First-principles data

Crystal  Symmetry  System  experiment  Theory  Remark  Result
Na2ZnO2  P21/c  -  -  DFT-r2SCAN  -  rms vibrational amplitude of sodium along a single axis at T = 0 K 0.065 angstrom; rms vibrational amplitude of zinc along a single axis at T = 0 K 0.043 angstrom; rms vibrational amplitude of oxygen along a single axis at T = 0 K 0.061 angstrom
SrMg(SO4)2  R-3  at 600 K  -  DFT-r2SCAN  -  lattice component of thermal conductivity (κ_l) 1.3 W/mK; lattice thermal conductivity without isotope scattering 1.3 W/mK; κ_L at 100 nm grain size 1.2 W/mK; lattice thermal diffusivity α_L 0.43 mm²/s; constant-volume volumetric heat capacity ρc_v 3.02 MJ/(m³ K); anharmonic phonon linewidth as a percentage of phonon frequency (weighted by heat capacity) 6.6
Ba2SnOF6  Cc  -  -  DFT-r2SCAN  signs depend on the cell's orientation  31 component of the linear electro-optic tensor r 0.87 pm/V; 62 component of the linear electro-optic tensor r -0.76 pm/V; 21 component of the linear electro-optic tensor r -0.67 pm/V; 23 component of the linear electro-optic tensor r 0.46 pm/V; 33 component of the linear electro-optic tensor r 0.44 pm/V; 51 component of the linear electro-optic tensor r -0.40 pm/V
Sn4TeS3  Pm  -  -  r2SCAN + SOC  The undoped crystal's own electrons and holes change the coefficient by 10 μV/K or more up to 10¹⁸ per cm³ at 600 K and up to 10¹⁹ at 900 K, and the second set's often at heavier doping and lower temperature too. Those values hang on the gap, and on giving electrons and holes the same relaxation time. r2SCAN usually makes a gap too narrow. HSE06 gives these bands a gap of 0.67 eV  300 K conductivity-to-relaxation-time ratio (undoped) 5.2e-05 ×10¹⁸ per Ω m s; 600 K conductivity-to-relaxation-time ratio (undoped) 0.032 ×10¹⁸ per Ω m s; 900 K conductivity-to-relaxation-time ratio (undoped) 0.34 ×10¹⁸ per Ω m s
andalusite-type Al2GeO5  -  -  -  DFT-r2SCAN  -  enthalpy of formation -2.7 eV/atom
MgHgSe2  R3m  -  -  r2SCAN and r2SCAN+rVV10  -  electronic dielectric constant 7.18; ε_ion 5.72; refractive index n 2.68; birefringence Δn 0.187; electronic zero-frequency reflectivity R(0) 0.208; high-frequency polarizability α_∞ 17.7 Å³ per formula unit
ZrP2O7 (zirconium diphosphate)  Pnnm  conduction electrons  -  HSE06 + SOC  -  largest ratio of power factor to scattering time at 300 K with a thermopower of at least 100 μV/K in magnitude 3.7 ×10¹⁰ W/(m K² s)
COS (carbon oxysulfide)  R3m  -  COS (R3m): refractive index 1.574 (film, at 670 nm, 50 K, two-angle laser interferometry)  DFT-r2SCAN  -  n (E ⊥ c) 1.459; refractive index for light polarized along the c axis 1.825
Bi2NiGeO6  R3  at 300 K  -  r2SCAN+U  -  wavenumber below which vibrational modes carry 50% of the heat current 44 cm^-1; wavenumber below which vibrational modes carry 90% of the heat current 106 cm^-1
Dy2OS2  Pnma  -  -  DFT-r2SCAN  -  vibrational Helmholtz energy A_vib at 50 K 42 meV atom⁻¹; vibrational Helmholtz energy A_vib at 100 K 39 meV atom⁻¹; vibrational Helmholtz energy A_vib at 200 K 23 meV atom⁻¹; vibrational Helmholtz energy A_vib at 298 K -2 meV atom⁻¹; vibrational Helmholtz energy A_vib at 600 K -120 meV atom⁻¹; vibrational Helmholtz energy A_vib at 1000 K -335 meV atom⁻¹
InAlN2  I-42d  -  -  DFT-r2SCAN  -  n (E ⊥ c) 2.378; refractive index for light polarized along the c axis 2.346
Ti5Ge3  P63/mcm  at 600 K  -  DFT-r2SCAN  metallic, and in good metals electrons carry most of the heat; by r2SCAN, their part is 13 W/(m K) at 300 K; the lattice part leaves out scattering by electrons, so may be too high  lattice component of thermal conductivity (κ_l) 7.3 W/mK; lattice thermal conductivity without isotope scattering 7.8 W/mK; κ_L at 100 nm grain size 5.5 W/mK; lattice thermal diffusivity α_L 2.9 mm²/s; constant-volume volumetric heat capacity ρc_v 2.52 MJ/(m³ K); anharmonic phonon linewidth as a percentage of phonon frequency (weighted by heat capacity) 0.75
Cu3TaTe4 (copper tantalum telluride)  P-43m  -  -  r2SCAN+rVV10 and r2SCAN  -  maximum thickness-shear-mode (TSM) coupling coefficient k² 0.4 %; maximum effective transverse piezoelectric coefficient e_31,f 0.10 C/m²; energy-harvesting figure of merit FOM_max 0.1 GPa
half-Heusler DyNiBi  -  -  -  DFT-r2SCAN  -  powder SHG coefficient 698 pm/V; largest second-harmonic generation d coefficient for all-parallel polarisations 954 pm/V; refractive index n 4.449; Miller's ratio 0.105 pm/V
La4Cu6MnS10  P-1  -  -  DFT-r2SCAN  -  calculated bandgap energy 1.8 eV
Y3Rh9Sn3Si2  P-62m  holes  -  r2SCAN + SOC  The undoped crystal's own electrons and holes change the coefficient by 10 μV/K or more up to 10²¹ per cm³ at 300 K, up to 10²¹ at 600 K and up to 10²¹ at 900 K, and the second set's often at heavier doping and lower temperature too. Those values, of which some even have their sign reversed, hang on the overlap, and on giving electrons and holes the same relaxation time. HSE06 gives these bands no gap  thermoelectric power at 900 K and a carrier density of 1e+18 cm⁻³ -12 uV/K; thermoelectric power at 900 K and a carrier density of 1e+19 cm⁻³ -12 uV/K; thermoelectric power at 900 K and a carrier density of 1e+20 cm⁻³ -10 uV/K; thermoelectric power at 900 K and a carrier density of 1e+21 cm⁻³ 8 uV/K
BaPt4As6  C2/c  holes  -  HSE06 + SOC  -  largest ratio of power factor to scattering time at 300 K with a thermopower of at least 100 μV/K in magnitude 12 ×10¹⁰ W/(m K² s)
Ba2CdS3  Pnma  -  -  r2SCAN+rVV10  -  mean on-site interatomic force constant (IFC) for Ba 72 N/m; mean on-site interatomic force constant (IFC) for Cd 102 N/m; mean on-site interatomic force constant (IFC) for S 85 N/m
K2NaAlO3  Cmme  -  -  DFT-r2SCAN  -  heat capacity per unit mass at constant volume and 298 K 0.804 J/(g K)
Sn3W(PO4)6  R3  -  -  DFT-r2SCAN  -  mean on-site interatomic force constant (IFC) for Sn 473 N/m; mean on-site interatomic force constant (IFC) for W 790 N/m; mean on-site interatomic force constant (IFC) for P 1019 N/m; mean on-site interatomic force constant (IFC) for O 375 N/m
HoCuS2  Pnma  -  -  DFT-r2SCAN  -  mean on-site interatomic force constant (IFC) for Ho 134 N/m; mean on-site interatomic force constant (IFC) for Cu 49 N/m; mean on-site interatomic force constant (IFC) for S 126 N/m
NaOsO3  Pnma  -  -  DFT-r2SCAN  -  mean on-site interatomic force constant (IFC) for Na 61 N/m; mean on-site interatomic force constant (IFC) for Os 549 N/m; mean on-site interatomic force constant (IFC) for O 220 N/m
Na2ZnSi2O6  Fdd2  p-type carriers  -  HSE06 + SOC  The holes are so heavy that they may hop rather than move in bands, which the calculation assumes  thermoelectric power at 300 K and a carrier density of 1e+18 cm⁻³ 817 uV/K; thermoelectric power at 300 K and a carrier density of 1e+19 cm⁻³ 619 uV/K; thermoelectric power at 300 K and a carrier density of 1e+20 cm⁻³ 421 uV/K; thermoelectric power at 300 K and a carrier density of 1e+21 cm⁻³ 225 uV/K
CsHoS2  R-3m  electrons  -  r2SCAN + SOC  -  thermoelectric power at 300 K and a carrier density of 1e+18 cm⁻³ -511 uV/K; thermoelectric power at 300 K and a carrier density of 1e+19 cm⁻³ -315 uV/K; thermoelectric power at 300 K and a carrier density of 1e+20 cm⁻³ -137 uV/K; thermoelectric power at 300 K and a carrier density of 1e+21 cm⁻³ -36 uV/K